{"compound": "KLiMnS₂", "space_group": "I4̄m2", "method": "DFT (r2SCAN)", "V/N [Å³/atom]": 21.3}
{"compound": "RbScTiO₄", "space_group": "P2₁/m", "method": "r2SCAN+rVV10", "calculated direct band gap [eV]": 3.43}
{"compound": "PbBeSiO4", "space_group": "P1", "method": "DFT (PBE)", "enthalpy of formation [eV/atom]": -2.32}
{"compound": "Cs₂CdI₂Cl₂", "space_group": "I4/mmm", "method": "DFT (r2SCAN)", "enthalpy of formation [eV/atom]": -1.67}
{"compound": "CsMnBr3", "space_group": "P63/mmc", "method": "DFT (PBE)", "mass density [g/cm^3]": 4.11, "formation energy ΔE_cp relative to the most competing phases [meV atom⁻¹]": -15, "crystal binding energy relative to isolated atoms [eV/atom]": 3.00, "measured": "density 4.33 g/cm³ (CsNiCl3 type, X-ray density)"}
{"compound": "CoPt₂O₃", "space_group": "C2", "method": "r2SCAN+U", "largest site-resolved magnetic moment [μ_B]": 2.56, "μ_0M_s [T]": 0.26, "abs((N_↑ − N_↓)/(N_↑ + N_↓)) at E_F [%]": 1, "FM stabilisation energy against the most favourable competing order [meV per magnetic atom]": 290.1}
{"compound": "InAsF₆", "space_group": "R3̄m", "method": "DFT (r2SCAN)", "mass density [g/cm^3]": 4.07, "formation energy ΔE_cp relative to the most competing phases [meV atom⁻¹]": 282, "crystal binding energy relative to isolated atoms [eV/atom]": 3.57}
{"compound": "K₂RuTaO₆", "space_group": "P4/mmm", "method": "hybrid DFT (HSE06)", "mass density [g/cm^3]": 6.25}
{"compound": "Na₂B₄O₇", "space_group": "C2", "method": "DFT (r2SCAN)", "V/N [Å³/atom]": 10.9, "measured": "Na2B4O7 (P-1): volume 11.34 Å³/atom (298 K, diffraction)"}
{"compound": "orthorhombic YTiO₃", "method": "r2SCAN+U+rVV10", "total magnetic moment per atom [μB/atom]": 0.20, "measured": "saturation moment per atom 0.168 μB (orthorhombic GdFeO3-type perovskite, single crystal, 5 K, SQUID magnetometry)"}
{"compound": "elpasolite-type K₂NaCuF₆", "method": "DFT (PBE)", "largest site-resolved magnetic moment [μ_B]": 1.11, "μ_0M_s [T]": 0.00, "FM stabilisation energy against the most favourable competing order [meV per magnetic atom]": -6}
{"compound": "Na₂CrSe₂", "space_group": "Cmc2₁", "method": "DFT (PBE)", "mass density [g/cm^3]": 3.54, "formation energy ΔE_cp relative to the most competing phases [meV atom⁻¹]": 128, "crystal binding energy relative to isolated atoms [eV/atom]": 3.04}
{"compound": "ZrRe2Si6", "space_group": "I4/mmm", "method": "DFT (r2SCAN)", "V/N [Å³/atom]": 14.0}
{"compound": "K₂Mn₃F₆", "space_group": "C2/m", "method": "r2SCAN+U", "V/N [Å³/atom]": 21.6}
{"compound": "K2CrF6", "space_group": "P-3m1", "method": "r2SCAN+rVV10", "enthalpy of formation [eV/atom]": -3.07}
{"compound": "KAgH2", "space_group": "I4/mcm", "method": "DFT (r2SCAN)", "total magnetic moment per atom [μB/atom]": 0.00}
{"compound": "NiFeBr₄", "space_group": "P2₁", "method": "r2SCAN+U+rVV10", "maximum altermagnetic spin splitting [eV]": 0.18, "avg. altermagnetic splitting ΔE_avg [eV]": 0.010, "energy gain of the most stable altermagnetic configuration over the lowest non-altermagnetic one [meV per magnetic atom]": 0.9}
{"compound": "Ta4O7Cl5", "space_group": "Pmmm", "method": "hybrid DFT (HSE06)", "calculated energy gap [eV]": 1.74}
{"compound": "PbBi2F8", "space_group": "C2/m", "method": "r2SCAN+rVV10", "enthalpy of formation [eV/atom]": -2.62}
{"compound": "RbRuO₃", "space_group": "Fd3̄m", "method": "DFT (r2SCAN)", "V/N [Å³/atom]": 14.2}
{"compound": "BaInSn", "space_group": "P6̄m2", "method": "the RPA on formation and cohesion (on PBEsol's orbitals)", "RPA cohesive energy [eV/atom]": 3.02}
{"compound": "LaCuOSe", "space_group": "P4/nmm", "method": "DFT (PBE)", "mass density [g/cm^3]": 6.72, "formation energy ΔE_cp relative to the most competing phases [meV atom⁻¹]": -23, "crystal binding energy relative to isolated atoms [eV/atom]": 5.38}
{"compound": "Li₂SrCu₂P₂", "space_group": "P6₃/mmc", "method": "hybrid DFT (HSE06)", "calculated direct band gap [eV]": 1.42, "mass density [g/cm^3]": 4.16}
{"compound": "TiReB₄", "space_group": "P6₃mc", "method": "DFT (PBE)", "total magnetic moment per atom [μB/atom]": 0.00}